Calculated properties

At the hybrid DFT (HSE06) level, 2H-GaSb (P = 4 GPa) shows a calculated Eg (direct) of 0.913 eV. As measured, GaSb (P63mc) has a band gap of 0.84 eV (nanostructure, monochromated valence EELS onset).
According to DFT (PBE), BaSrTi2O6 [#38] has a calculated Eg (direct) of 2.361 eV. When BaSrTi2O6 (alloy, Pm-3m) is measured, the smallest direct gap is 3.96 eV (film, optical transmittance).
At the DFT (r2SCAN) level, Cd3Hg3Zn2Se8 [#35] (+2.4% equibiaxial strain in (001)) shows a calculated Eg (direct) of 0.362 eV.
According to PBE0, hexagonal diamond Si [#194] has a calculated Eg (direct) of 2.493 eV. In the lab, Si (Fd-3m) shows a smallest direct gap of 3.48 eV.
At the hybrid DFT (HSE06) level, BiSbSe2Te [#160] shows a calculated Eg (direct) of 0.462 eV. When BiSbSe2Te (alloy, R-3m) is measured, the band gap is 0.16 eV (300 K, onset of infrared transmittance).
According to vdW-DF-C09, Hg4GaVO8 [#22] (shear strain of +3.6% between the [001] and [010] directions) has a calculated Eg (direct) of 0.869 eV.
At the PBE0@PBE level, Ba3Sn2 [#96] (uniaxially strained by +1% along [001], zero transverse strain) shows a calculated Eg (direct) of 1.619 eV.
According to HSE06@PBE, Zn2SSe [P3m1] has a calculated Eg (direct) of 2.420 eV.
According to GW (G0W0 from PBEsol), Ga2AlAs3 [I-4m2] has a calculated Eg (direct) of 1.688 eV.
According to DFT (r2SCAN), PbCdS2 [#166] (lattice parameters set to PbZnS2 values) has a calculated Eg (direct) of 1.683 eV.
At the HSE06@PBE level, a 2D sheet of InGaTe2 shows a calculated Eg (direct) of 1.914 eV.
According to r2SCAN+D4, InAlN2 [#8] (+3% axial strain in the [100] direction) has a calculated Eg (direct) of 1.732 eV. As measured, Al0.5In0.5N (alloy, wurtzite, P63mc) has an optical gap of 2.56 eV (film, sputtered on sapphire, degenerate n-type 10^20-10^21 cm-3, Burstein-Moss shifted).
According to hybrid DFT (HSE06), ZrSiC2 [#156] (+2% biaxial (0001) strain at constant perpendicular cell length) has a calculated Eg (direct) of 1.497 eV.
According to WC, a 2D sheet of SnCdSSe has a calculated Eg (direct) of 0.645 eV.
At the DFT (r2SCAN) level, Ba2SrTi3O9 [#65] (uniaxially strained by +1.6% along [100], zero transverse strain) shows a calculated Eg (direct) of 2.326 eV.
According to DFT (PBEsol), Al3InN4 [#139] (+2.4% axial strain in the [001] direction) has a calculated Eg (direct) of 3.350 eV.
At the PW91 level, scheelite-type HfSiO4 [#88] shows a calculated Eg (direct) of 4.914 eV.
At the DFT (r2SCAN) level, PbHfO3 [#221] (lattice parameters set to PbTiO3 values) shows a calculated Eg (direct) of 2.960 eV. In the lab, unstrained PbHfO3 (perovskite, Pbam) shows a band gap of 3.4 eV (optical measurement).
At the DFT (PBEsol) level, a sheet of SnSe shows a calculated Eg (direct) of 0.967 eV.
At the HSEsol level, GeS [R3m] shows a calculated Eg (direct) of 0.642 eV. Experiment gives GeS (Pnma) a smallest direct gap of 1.59 eV (single crystal, 295 K, photoreflectance).
At the HSE06@PBE level, ZnAl2O4 spinel [Fd-3m] shows a calculated Eg (direct) of 5.996 eV.
According to DFT-LDA, Cd8Se3Te5 [#6] (ordered, space group Pm, 54% unlike pairs) has a calculated Eg (direct) of 0.293 eV.
According to hybrid DFT (HSE06), hexagonal WSi2 [#181] has a calculated Eg (direct) of 1.137 eV.
At the PBE0 level, CdI2-type HfSe2 shows a calculated Eg (direct) of 2.809 eV. As measured, it has a smallest direct gap of 2.02 eV (1T, reflectivity).